| crystal | symmetry | case | experiment | functional | remark | result |
|---|---|---|---|---|---|---|
| tetragonal Ni₂SrGe₂ | No. 139 | - | - | vdW-DF-cx | - | volume 17 Å³/atom |
| B20 MnSi | - | [110] axis strained uniaxially by +1% | unstrained MnSi (cubic B20, P213): ordered moment 0.4 μB (for Mn, 0 K) | GGA-PBE | - | density of states within about 0.2 eV of the Fermi level 0.607 states/eV per atom; spin polarisation near the Fermi level -55.18 %; largest spin moment on one atom 1.042 μB; energy relative to the unstrained cell 1.119 meV/atom; uniaxial stress, positive in tension 3.358 GPa |
| tetragonal Rh₂FeCr | No. 139 | - | - | GGA-PBEsol | doubtful | density of states within about 0.4 eV of the Fermi level 1.038 states/eV per atom; spin polarisation near the Fermi level -25.31 %; largest spin moment on one atom 2.445 μB; energy relative to the Pmmm order 8.452 meV/atom |
| PtNi3Si8 | Cmmm | - | - | r²SCAN | - | energy of formation -0.3 eV/atom |
| orthorhombic ZnCdGeO₄ | No. 74 | - | - | MACE-MPA-0 (machine-learned potential) | - | lowest optical phonon at the zone centre (negative if imaginary) 88.29 cm⁻¹ |
| tetragonal AlCu₃Pd₃Fe | No. 115 | (001) plane strained biaxially by +0.8% | - | PET-OMat-S (machine-learned potential) | - | volume 14 Å³/atom |
| monoclinic Pt₃NiSi₄ | No. 6 | (100) plane strained biaxially by +3% | - | GGA-PBE | - | density of states within about 0.2 eV of the Fermi level 0.331 states/eV per atom; energy relative to the unstrained cell 21.83 meV/atom; mean in-plane stress, positive in tension 7.285 GPa |
| orthorhombic NbLiO₃ | No. 63 | - | NbLiO3 (R3c): volume 10.62 Å³/atom (diffraction) | SCAN | - | volume 14 Å³/atom |
| monoclinic HfSi₂GeO₈ | No. 6 | - | - | PBE+U | - | mean electron mass 0.67 m_e |
| Lu2FeO4 | Cmce | - | - | r²SCAN | - | largest spin moment on one atom 3.540 μB |
| orthorhombic ordered W₀.₇₅Mo₀.₂₅Se₂ | No. 25 | at 1.5 gigapascals | - | GFN1-xTB (tight binding) | - | hole mass (harmonic mean over directions) 0.680 m_e |
| In3Al3N4P2 | P3m1 | - | - | PET-OMat-S (machine-learned potential) | doubtful: it includes the strain energy of another functional's geometry | energy of formation -0.4 eV/atom |
| KNbS3 | R3m | - | - | GGA-PBE | - | elastic constant C11 82.69 GPa; elastic constant C12 35.91 GPa; elastic constant C13 26.51 GPa; elastic constant C33 64.24 GPa; elastic constant C44 2.14 GPa |
| trigonal ordered Zr₀.₅Ti₀.₅S₂ | No. 164 | (0001) plane strained biaxially by -2.4% | - | LDA | - | theoretical band gap 0.0 eV |
| monoclinic Mo₅WN₆ | No. 12 | - | - | GGA-PBE | - | density of states within about 0.4 eV of the Fermi level 0.484 states/eV per atom |
| tetragonal Sn₂CGe | No. 115 | at 1.5 gigapascals | - | r²SCAN | - | change in volume -1.779 % |